First-principles data

orthorhombic La$_4$RuCu (space group Cmmm) was studied in mBEEF, where its theoretical bandgap equals 0.0 eV. Within PBEsol, tetragonal SrPtSn (space group P4/nmm) is found to have a heat of formation of -0.7 eV per atom. Within r2SCAN+rVV10, Ge3S4Se2 (space group P3m1) is found to have a lattice constant a of 3.475 Å, a c of 17.95 Å, a D$_{calc}$ of 4.460 g/cm^3 and a ⟨d$_{NN}$⟩ of 2.448 Å. Within HSE06, cubic TaN (space group Pm$\bar{3}$m) is found to have a mean atomic volume of 13 Å3/atom. Experimentally, TaN (P6/mmm) has a volume of 11.28 Å³/atom (diffraction). Within r2SCAN, cubic ScHfRh$_2$ (space group Fm$\bar{3}$m) is found to have a near-Fermi-level density of states (DOS, window half-width ≈ 0.2 eV) of 0.739 states/eV per atom and a mean carrier speed at the Fermi energy of 4.860 10⁵ m/s. 2H-NbS$_2$ (+2.4% biaxial strain in (0001), no Poisson relaxation) was studied in HSE06+D3(BJ), where its theoretical bandgap equals 0.0 eV. In the lab, unstrained NbS2 (P63/mmc) shows a band gap of 0 eV (a metal, no gap). Within PBEsol, Ag2ZnSiS4 (space group Pc) is found to have a theoretical minimum vertical band gap of 1.740 eV. In experiments on it, the band gap is 3.28 eV (monoclinic, direct). rhombohedral LuAl$_3$O$_6$ (space group R3) was studied in MACE-MPA-0 (machine-learned potential), where its elastic stiffness constant C$_{44}$ equals 98.54 GPa, its frequency of the highest optical mode at Γ in the computed cell equals 712.9 cm-1, its ν$_H$ equals 0.276, its polycrystalline longitudinal elastic wave velocity v$_l$ equals 7.389 km s⁻¹, its polycrystalline shear wave velocity equals 4.109 km s⁻¹ and its Debye temperature from elastic wave velocities equals 637.7 K. tetragonal AlP (space group P4$_2$/mnm) (under biaxial strain of +3% in the (100) plane) was studied in r2SCAN, where its mean atomic volume equals 22 Å3/atom. Within mBEEF, A-type Y$_2$O$_3$ (under biaxial strain of +0.8% in the (0001) plane) is found to have a mean atomic volume of 14 Å3/atom. Experiment gives unstrained Y2O3 (Ia-3) a volume of 14.87 Å³/atom (diffraction). orthorhombic InBP$_2$ (space group Pmc2$_1$) was studied in M06-2X, where its theoretical minimum vertical band gap equals 3.163 eV. trigonal Ba$_3$Cu$_2$Cd$_2$As$_4$ (space group P$\bar{3}$m1) was studied in MACE-MPA-0 (machine-learned potential), where its mean atomic volume equals 27 Å3/atom.